Calculated properties

Task: estimate the PET-OMAD-S (machine-learned potential) result for cubic zirconium carbide (+3% equibiaxial strain in (110)).
Answer: atomic volume 13 A^3/atom
Measurements on unstrained ZrC (Fm-3m) find a volume of 12.98 Å³/atom (298 K, diffraction).

Q: What does PET-MAD-S 1.6 (machine-learned potential) give for monoclinic Ag4In (space group C2/m) (remark: doubtful)?
A: The Hill-averaged shear modulus G_H is 22.23 GPa, the VRH Young's modulus is 60.87 GPa, the Poisson's ratio from the Hill-averaged bulk and shear moduli is 0.369, the longitudinal wave speed c_L in a polycrystal is 3.278 km/s, the transverse sound velocity v_t of the polycrystalline aggregate is 1.494 km/s and the elastic Debye temperature θ_D is 190.6 K.

Task: estimate the DFT (PBEsol) result for rhombohedral Y2AsTe (space group R-3m).
Answer: elastic Debye temperature θ_D 304.4 K

Task: estimate the PET-OMat-S (machine-learned potential) result for cubic BaSrCuAg (space group F-43m).
Answer: heat of formation -0.1 eV atom⁻¹

Q: What does r2SCAN meta-GGA give for Ti2IrAg (space group P4/mmm) (on the lattice of Sc2IrAg)?
A: The wavenumber of the lowest-lying optical phonon at the Brillouin zone centre (negative if imaginary) is -61.72 cm-1.

Q: What does DFT (PBEsol) give for hexagonal Zr3Ir2PdAl3 (space group P-62m)?
A: The bulk modulus is 167 GPa.

Task: estimate the mBEEF result for orthorhombic Rh5Sn (space group Cmmm).
Answer: density of electronic states g(E) within roughly 0.4 eV on either side of the Fermi level 1.049 states/eV per atom

Q: What does HSE12 give for Sn3Ge2SiN8 (space group R3m)?
A: The computed smallest valence-to-conduction band gap at the same k-point is 2.353 eV.

Q: What does DFT (PBEsol) give for orthorhombic WIr5 (space group Cmmm)?
A: The density of electronic states g(E) within roughly 0.2 eV on either side of the Fermi level is 0.650 states/eV per atom, the Hill-averaged shear modulus G_H is 230.6 GPa, the VRH Young's modulus is 574.5 GPa, the Poisson's ratio from the Hill-averaged bulk and shear moduli is 0.246, the longitudinal wave speed c_L in a polycrystal is 5.550 km/s and the transverse sound velocity v_t of the polycrystalline aggregate is 3.222 km/s.

Q: What does DFT (PBEsol) give for TiNb2WP4 (space group Pmm2) (remark: doubtful)?
A: The electron-phonon resistivity at 300 K is 41 μΩ-cm.

Q: What does SevenNet-0 (machine-learned potential) give for orthorhombic Cr2W (space group Fmmm)?
A: The atomic volume is 13 A^3/atom.

Task: estimate the PET-OMat-S (machine-learned potential) result for tetragonal Tl2HgSiSe4 (space group I-42m) (-1.5% equibiaxial strain in (100)) (remark: without LO-TO splitting).
Answer: highest-frequency Γ mode without LO–TO splitting 382 cm-1